* WReO6 [P4/mmm, no. 123], F substitutional on O (F_O) (next to 2 Re), 1/24 substitution: PBE density of states within about 0.4 eV of the Fermi level 0.210 states/eV per atom
* G-phase Ti6Ni16Ge7, Hf substitutional on Ti (Hf_Ti), 1/6 substitution: PBEsol lattice constant a 11.29 Å, mean distance from the doped site to its 17 nearest neighbours 2.936 Å, change in volume per atom 0.986 %
* TiTaSi4 [Amm2], neutral Si vacancy (site 2 of 4), 30-atom cell: r2SCAN density of states within about 0.4 eV of the Fermi level 0.306 states/eV per atom
* rutile GeO2 [P42/mnm], Bi substituting for Ge, 1 in 8: optB88-vdW computed widest gap near the Fermi level 0.293 eV, computed gap between filled and empty levels 0.000 eV; vs experiment: undoped GeO2 (rutile, P42/mnm): band gap = 4.6 eV
* alpha-tantalum hemicarbide [P-3m1, no. 164], (11-20) facet, slab thickness = 4.6 Å: PET-OMat-S (machine-learned potential) surface energy 3.3 J/m2
* Fe2GeSi [P2_1, no. 4], (100) facet, slab thickness = 4.6 Å: PBE mean distance to the nearest neighbour 2.346 Å, distance between the film's outermost nuclei 3.313 Å, shortest distance between two atoms 2.287 Å
* α-bismuth telluride, freestanding sheet, 1L nanosheet: PBEsol computed smallest direct gap 1.223 eV; vs experiment: bulk Bi2Te3 (R-3m): smallest direct gap = 0.18 eV
* FeNi3B4 [Amm2, no. 38]: PBEsol net moment 0.1 μB/atom
* O3-LiMoO2: revPBE density of states within about 0.2 eV of the Fermi level 0.245 states/eV per atom, mean Fermi velocity 6.595 10⁵ m/s
* Hf3TiO8 [I-42m]: PBEsol mean electronic relative permittivity 5.468, long-wavelength refractive index (mean over directions) 2.338, birefringence (extraordinary less ordinary index) -0.132
* Ga2AlN3 [Immm, no. 71]: PBE0@PBE computed smallest direct gap 3.366 eV; vs experiment: Ga2AlN3 (alloy, P63mc): band gap = 4.09 eV (film, photoluminescence peak)
* ZrTiN2 [P4/mmm, no. 123], (110) facet, slab thickness = 8.8 Å: PBEsol surface energy 1.5 J/m2